DFT results

Within DFT (PBEsol), L12 In3Sc is found to have a Poisson's ratio (Voigt–Reuss–Hill average) of 0.320, a polycrystalline longitudinal sound velocity of 3.728 km/s, a transverse acoustic velocity v_T in polycrystalline form of 1.920 km/s and a Θ_D (elastic) of 228.3 K.
Experimentally, unstrained RbBr (B1, Fm-3m) has a transverse speed of sound of 1.37 km/s (polycrystal). Experimentally, unstrained RbBr (NaCl structure, Fm-3m) has a Poisson's ratio of 0.298 (polycrystal, 298 K, Voigt-Reuss-Hill average of single-crystal constants, from single-crystal elastic constants), a longitudinal speed of sound of 2.587 km/s (polycrystal, derived from elastic constants and density, VRH average) and a Debye temperature of 136.3 K (0 K, from elastic constants, low-temperature limit). rubidium bromide [#225] (using the RbI cell parameters) was studied in DFT (PBE), where its Poisson's ratio (Voigt–Reuss–Hill average) equals 0.151, its polycrystalline longitudinal sound velocity equals 1.817 km/s, its transverse acoustic velocity v_T in polycrystalline form equals 1.165 km/s and its Θ_D (elastic) equals 101.7 K.
CoBe5 [#216] was studied in DFT (PBEsol), where its Poisson's ratio (Voigt–Reuss–Hill average) equals 0.151, its polycrystalline longitudinal sound velocity equals 9.702 km/s, its transverse acoustic velocity v_T in polycrystalline form equals 6.220 km/s and its Θ_D (elastic) equals 1021 K.
Na2Te [Fm-3m] (at 4 GPa) was studied in DFT (PBEsol), where its Poisson's ratio (Voigt–Reuss–Hill average) equals 0.354, its polycrystalline longitudinal sound velocity equals 3.856 km/s, its transverse acoustic velocity v_T in polycrystalline form equals 1.834 km/s and its Θ_D (elastic) equals 203.5 K.
Experimentally, NaCl (Fm-3m) has a Poisson's ratio of 0.25 (298 K), a longitudinal speed of sound of 4.63 km/s (298 K), a transverse speed of sound of 2.591 km/s (NaCl structure, polycrystal, derived from elastic constants and density, VRH average) and a Debye temperature of 321 K (from elastic constants at 4.2 K). Within DFT (PBEsol), rock-salt NaCl is found to have a Poisson's ratio (Voigt–Reuss–Hill average) of 0.254, a polycrystalline longitudinal sound velocity of 4.589 km/s, a transverse acoustic velocity v_T in polycrystalline form of 2.634 km/s and a Θ_D (elastic) of 310.6 K.
Within DFT (PBEsol), NaCl-type strontium sulphide is found to have a Poisson's ratio (Voigt–Reuss–Hill average) of 0.233, a polycrystalline longitudinal sound velocity of 5.168 km/s, a transverse acoustic velocity v_T in polycrystalline form of 3.049 km/s and a Θ_D (elastic) of 336.6 K.
Experimentally, LiH (Fm-3m) at ambient pressure has a Poisson's ratio of 0.106 (isotropic average of measured elastic constants), a longitudinal speed of sound of 10.05 km/s (polycrystal, 298 K, 7Li isotope, ultrasound), a transverse speed of sound of 6.75 km/s (polycrystal, 298 K, 7Li isotope, ultrasound) and a Debye temperature of 936 K (0 to 298 K, calorimetric, average over temperature range). Within DFT-LDA, LiH [Fm-3m] (at 5 GPa) is found to have a Poisson's ratio (Voigt–Reuss–Hill average) of 0.111, a polycrystalline longitudinal sound velocity of 11.80 km/s, a transverse acoustic velocity v_T in polycrystalline form of 7.807 km/s and a Θ_D (elastic) of 1346 K.
Within PET-OMAD-S (machine-learned potential), antifluorite lithium sulphide is found to have a Poisson's ratio (Voigt–Reuss–Hill average) of 0.175, a polycrystalline longitudinal sound velocity of 6.850 km/s, a transverse acoustic velocity v_T in polycrystalline form of 4.300 km/s and a Θ_D (elastic) of 571.0 K.